{"compound": "hexagonal CdSi4P4Cl2", "space_group": "P6_3mc", "method": "r2SCAN+rVV10", "ρ [g/cm3]": 2.94, "ΔE vs. competing phases [meV atom⁻¹]": 25, "cohesive energy per atom [eV per atom]": 3.89}
{"compound": "orthorhombic K2PtAs2", "space_group": "Cmcm", "method": "DFT (PBE)", "ρ [g/cm3]": 4.82, "ΔE vs. competing phases [meV atom⁻¹]": -99, "cohesive energy per atom [eV per atom]": 3.15}
{"compound": "triclinic KNaNi2O4", "space_group": "P-1", "method": "r2SCAN+U", "ρ [g/cm3]": 4.63}
{"compound": "NiCoAc2O6", "space_group": "R-3", "method": "r2SCAN+U", "ΔHf [eV per atom]": -2.53}
{"compound": "NdCrO3", "space_group": "Pnma", "method": "r2SCAN meta-GGA", "remark": "4f moments left out", "largest atom-resolved magnetic moment [Bohr magnetons]": 2.34, "saturation magnetisation μ_0M_s [T]": 0.00, "lowest energy among non-FM spin configurations, referenced to FM [meV per magnetic atom]": -58, "experimental value": "ordered moment = 2.55 μB (for Cr, 4.2 K)"}
{"compound": "Ni2Al2O5", "space_group": "Pmma", "method": "r2SCAN+U", "largest atom-resolved magnetic moment [Bohr magnetons]": 1.68, "saturation magnetisation μ_0M_s [T]": 0.00, "lowest energy among non-FM spin configurations, referenced to FM [meV per magnetic atom]": -69}
{"compound": "BaMn2Si2", "space_group": "I4/mmm", "method": "r2SCAN meta-GGA", "ΔHf [eV per atom]": -0.39}
{"compound": "hexagonal LiBa3Rh", "space_group": "P6_3/mmc", "method": "r2SCAN+rVV10", "r2SCAN product of volumetric thermal expansion coefficient and isothermal bulk modulus at 300 K [MPa/K]": 0.81}
{"compound": "HBO2", "space_group": "Cc", "method": "r2SCAN meta-GGA", "ρ [g/cm3]": 2.64, "cohesive energy per atom [eV per atom]": 5.46, "experimental value": "HBO2 (cubic, P-43n): density = 2.486 g/cm³ (298 K)"}
{"compound": "rhombohedral Dy2S3 (dysprosium sesquisulfide)", "space_group": "R32", "method": "r2SCAN meta-GGA", "remark": "4f moments left out", "magnetic moment per atom [μ_B/atom]": 0.00}
{"compound": "rhombohedral Ca2NiWO6", "space_group": "R3", "method": "r2SCAN+U", "ρ [g/cm3]": 6.01}
{"compound": "triclinic Ba4Bi4O11", "space_group": "P-1", "method": "r2SCAN meta-GGA", "magnetic moment per atom [μ_B/atom]": 0.00}
{"compound": "tetragonal Rh3Tl4Bi2", "space_group": "I4/mcm", "method": "r2SCAN meta-GGA", "cell volume per atom [Å³/atom]": 22.1}
{"compound": "orthorhombic SrOs2O6", "space_group": "Amm2", "method": "r2SCAN meta-GGA", "cell volume per atom [Å³/atom]": 13.3}
{"compound": "orthorhombic MgCoNi", "space_group": "Cmcm", "method": "r2SCAN meta-GGA", "ΔHf [eV per atom]": -0.06}
{"compound": "rhombohedral Ca3ZnCoO6", "space_group": "R-3c", "method": "r2SCAN+U", "ΔHf [eV per atom]": -2.42}
{"compound": "tetragonal CsClF2", "space_group": "I4/mcm", "method": "r2SCAN+rVV10", "ρ [g/cm3]": 3.84, "ΔE vs. competing phases [meV atom⁻¹]": 38, "cohesive energy per atom [eV per atom]": 2.86}
{"compound": "antifluorite Li2Te", "space_group": "Fm-3m", "method": "r2SCAN meta-GGA", "cell volume per atom [Å³/atom]": 23.0, "experimental value": "volume = 22.93 Å³/atom (diffraction)"}
{"compound": "tetragonal Na4SiSe4", "space_group": "P-42_1c", "method": "DFT (PBE)", "ΔHf [eV per atom]": -0.96}
{"compound": "Sb2Se2S", "space_group": "P21/m", "method": "r2SCAN+rVV10", "ρ [g/cm3]": 5.02, "cohesive energy per atom [eV per atom]": 3.07}
{"compound": "monoclinic EuPO3", "space_group": "P2_1/c", "method": "r2SCAN meta-GGA", "remark": "the magnetic order is undecided", "largest atom-resolved magnetic moment [Bohr magnetons]": 6.77, "saturation magnetisation μ_0M_s [T]": 1.08, "lowest energy among non-FM spin configurations, referenced to FM [meV per magnetic atom]": 1}
{"compound": "tetragonal LaMoSbO6", "space_group": "P-42_1m", "method": "r2SCAN+D4", "ρ [g/cm3]": 5.37, "ΔE vs. competing phases [meV atom⁻¹]": 58}
{"compound": "NiAlO2", "space_group": "P63/mmc", "method": "r2SCAN meta-GGA", "magnetic moment per atom [μ_B/atom]": 0.00}
{"compound": "cubic Nb2Ni21Be6", "space_group": "Fm-3m", "method": "r2SCAN meta-GGA", "magnetic moment per atom [μ_B/atom]": 0.00}